First-principles data

* S₂Zr [P2₁/c]: GGA-PBEsol electron effective mass 0.55 electron masses
* Ag₃Cu₃Sn₂ [Pm]: MACE-MPA-0 (machine-learned potential) bulk modulus 81 GPa
* Sc₂V [P6̄m2]: SevenNet-0 (machine-learned potential) formation energy 0.29 eV per atom
* Cd₄STe₇Zn₄ [Cm], under biaxial strain of -2% in the (100) plane: MACE-MPA-0+D3(BJ) (machine-learned potential) volume 29.9 Å³ per atom
* PbS₄Si [P4̄m2], keeping the GeSiS₄ lattice: HSEsol calculated smallest direct gap 1.622 eV
* β′-AuZn: DFT-LDA volume 14.9 Å³ per atom; vs experiment: volume 16.23 Å³/atom (diffraction)
* GePd₄Si [P6̄], under biaxial strain of -1.5% in the (0001) plane: GGA-PBEsol strain normal to the (0001) plane 2.613 %
* GaIn3N4 [Pm]: PET-MAD-S 1.6 (machine-learned potential) volume 14.4 Å³ per atom